DFT results

cubic columbium (Nb) (space group Fd-3m) by TPSS → mean atomic volume 18.6 Å³ per atom [measured: Nb (Im-3m): volume = 18.07 Å³/atom (diffraction)]
trigonal Hg3SSe5Zn3 (space group P3m1), +3.6% biaxial strain in the (0001) plane by GAM → mean atomic volume 29.5 Å³ per atom